Simulation summary

Calculations on rhombohedral perovskite LaCoO3 ((0001) plane strained biaxially by +1%) with MS2 yield an energy relative to the unstrained cell of 2.187 meV/atom and a mean in-plane stress, positive in tension of 3.579 GPa.
With GGA-PBEsol, we obtain for V4AlGa [Cmmm] a reflectance at 589 nm of 54.12 %, a refractive index at 589 nm of 4.060, a refractive index at 193 nm of 1.763 and an extinction coefficient at 193 nm of 2.279.
Calculations on Pt7Ni [Fm-3m] (-2% uniaxial strain along [111]) with HSE yield a density of states within about 0.2 eV of the Fermi level of 0.565 states/eV per atom, a spin polarisation near the Fermi level of -7.72 % and a largest spin moment on one atom of 1.520 μB.
Calculations on BaAlBr6 [Fm-3m] (at 1.5 GPa) with r²SCAN yield a density of states within about 0.2 eV of the Fermi level of 1.213 states/eV per atom.
Calculations on MnCo2InN [P4/mmm, no. 123] with GGA-PBEsol (remark: doubtful) yield a lattice constant c of 3.735 Å and a mean distance to the nearest neighbour of 2.047 Å.
With HSE, we obtain for K3Ag3SbAs [R3m, no. 160] (at 6 gigapascals) an onset of strong absorption (10 per μm) of 2.158 eV, a reflectance at 589 nm of 32.29 %, a refractive index at 589 nm of 3.583, an extinction coefficient at 589 nm of 0.402, a refractive index at 193 nm of 1.295 and an extinction coefficient at 193 nm of 1.455.
With LDA, we obtain for Ni10SnSiSe4 [Cmmm] a density of states within about 0.4 eV of the Fermi level of 0.610 states/eV per atom.
Calculations on Ca2Ta2O7 [Fd-3m] with LAK yield a mean electron mass of 0.73 electron masses.
Calculations on ZrIr [P4/mmm] with LDA yield a volume of 16.9 Å³ per atom. Experiment gives ZrIr (Pm-3m) a volume of 18.26 Å³/atom (diffraction).
Calculations on Ta2TiSi3C6 [P3m1, no. 156] ((11-20) plane strained biaxially by +1%) with PBEsol+DMFT yield a computed band gap of 0.00 eV.
Calculations on Cs2SiF6 [Fm-3m, no. 225] with GGA-PBEsol (remark: without LO-TO splitting) yield a top optical phonon of 710 cm⁻¹. Experimentally, it has a highest zone-centre phonon of 723 cm⁻¹ (powder, infrared absorption in Nujol mull).
Calculations on TlNO2 [P3121, no. 152] with HSE yield a computed band gap of 3.20 eV.
With MACE-MPA-0 (machine-learned potential), we obtain for MnNi2Ga3 [P4/mmm, no. 123] (same cell size and shape as MnNi2Al3) an elastic constant C44 of 93.94 GPa, a Poisson's ratio (Hill average) of 0.379, a longitudinal speed of sound in a polycrystal of 4.920 km/s, a transverse speed of sound in a polycrystal of 2.173 km/s and an elastic Debye temperature of 315.7 K.
Calculations on Ni7Ga3 [C2/m, no. 12] with GGA-PBEsol yield a volume of 11.2 Å³ per atom.
With r²SCAN, we obtain for Ir5Ag [P4/mmm, no. 123] a volume of 14.8 Å³ per atom.
With HSE, we obtain for Y4H11F [Cm, no. 8] a computed smallest direct gap of 2.357 eV.
With HSE, we obtain for Co3Cu7 [Cm, no. 8] (same cell size and shape as Rh3Cu7) a computed band gap of 0.00 eV.
With r²SCAN, we obtain for HfZrGa2 [C2, no. 5] ((100) plane strained biaxially by -1.5%) a longest distance from Hf to its first shell of neighbours of 2.984 Å and a strain normal to the (100) plane of 0.749 %.
With PET-OMAD-S (machine-learned potential), we obtain for AlGaV2O8 [P-1, no. 2] a volume of 9.5 Å³ per atom.
With HSEsol, we obtain for Ti5Ir [P4/mmm, no. 123] a volume of 15.9 Å³ per atom.
With LDA, we obtain for GaOBr [Pmmn, no. 59] (remark: doubtful) a hole mass (harmonic mean over directions) of 1.193 m_e.
Calculations on Cs4MgCdSi2 [C2/m, no. 12] with r²SCAN yield a mean electron mass of 0.45 electron masses.
With HSE06+D3, we obtain for C10H4O2Se4 [P-1, no. 2] (same cell size and shape as C10H4O2S4) a computed band gap of 1.27 eV.
Calculations on Mn3GaVSe8 [R3m, no. 160] with MACE-MPA-0 (machine-learned potential) yield a volume of 21.4 Å³ per atom.